Formula, Symmetry, System, experimental value, Method, Remark, Result
Al₆P₂NAs₃, "P31m, trigonal", -, -, MACE-MPA-0 (machine-learned potential), -, formation energy -0.58 eV per atom
Ni₉Pt₂Mn, "P2/m, monoclinic", "neutral Pt monovacancy, 24-atom cell", -, r²SCAN, -, density of states within about 0.4 eV of the Fermi level 0.932 states/eV per atom; spin polarisation near the Fermi level -62.56 %; net spin moment of the cell 21.78 μB; largest spin moment on one atom 3.564 μB
BiHg₂Li, "Fm3̄m, cubic", -, -, GGA-PBEsol, -, lattice constant a 7.238 Å
TaAlPb₂O₆, "P4/mmm, tetragonal", -, -, LDA, -, calculated band gap 1.38 eV
Si₅C₃SnGe, "Cm, monoclinic", -, -, MACE-MPA-0 (machine-learned potential), doubtful: the cell and its end members may not have kept one structure, energy of mixing from Si5C3Ge2 and Si5C3Sn2 in the Cm structure 18.39 meV/atom
PtRu, "P4/mmm, tetragonal", under -1.6% of biaxial strain in the (001) plane, -, r²SCAN, -, density of states within about 0.4 eV of the Fermi level 1.243 states/eV per atom
Cu2TlTe2, I4/mmm, "(100) surface, 3.9 Å film", -, r²SCAN, -, work function 5.15 eV
YCBr, "C2/m, monoclinic", "nanosheet, 2 layers", -, PBE+D3(BJ), -, cleavage energy 0.25 J/m²
B1 LaP, -, -, -, r²SCAN, doubtful, density of states within about 0.2 eV of the Fermi level 0.046 states/eV per atom
Ge3Si4, Cm, "neutral Si-on-Ge antisite (site 3 of 6), 42-atom cell, Si-rich", -, RPBE, doubtful: it includes the strain energy of another functional's geometry, formation energy -0.04 eV
Al₂NiCo(110) surface, "P4/mmm, tetragonal", 6.0 Å film, -, MEAM (force field), -, surface energy 1.49 J/m²
PbCl2-type ThS₂, -, -, "a = 7.267, b = 4.273, c = 8.615 Å (diffraction, on the paper's own axes)", r²SCAN, -, lattice constant a 7.289 Å; lattice constant b 4.310 Å; lattice constant c 8.646 Å
SnPdAg₂(100) surface, "Pmn2₁, orthorhombic", 9.4 Å film, -, GGA-PBEsol, -, work function 4.63 eV
CdCl₂, "R3̄m, rhombohedral", "nanosheet, 1 layer", -, PBE0@PBE, -, ionization potential 9.35 eV
Th₄As₃PTe₄, "I4̄2m, tetragonal", -, -, r²SCAN, -, volume 27.4 Å³ per atom
AlIn₂N₃(100) surface, "Cmc2₁, orthorhombic", 10.2 Å film, -, PW91, -, ionization potential 5.10 eV
hexagonal WN(112̄0) surface, "P6̄m2, hexagonal", 8.6 Å film, -, WC, doubtful: it includes the strain energy of another functional's geometry, surface energy 2.18 J/m²
scheelite-type ZrGeO₄(001) surface, -, 7.9 Å film, -, PBE+rVV10L, -, electron affinity 3.70 eV
Ru₉W₂Ta, "P3̄m1, trigonal", -, -, GGA-PBEsol, -, density of states within about 0.4 eV of the Fermi level 0.939 states/eV per atom
CaCl₂(110) surface, "Fm3̄m, cubic", 4.7 Å film, -, GGA-PBE, -, electron affinity 1.87 eV
Al₂InP₃, "P3m1, trigonal", -, -, PET-OMat-S (machine-learned potential), -, volume 22.6 Å³ per atom
PtCo₂Fe(110) surface, "Pmmm, orthorhombic", 8.4 Å film, -, GGA-PBE, doubtful: it includes the strain energy of another functional's geometry, surface energy 2.05 J/m²
WZrC₂, -, "(112̄0)-cut slab, about 9 Å thick (on the ordered crystal's own axes)", -, GGA-PBEsol, -, work function 3.89 eV
CoMnF₄, -, "(100)-cut slab, about 10 Å thick ({110} on the underlying tetragonal axes)", -, r²SCAN, not the ground state, net magnetic moment 1.32 μB per atom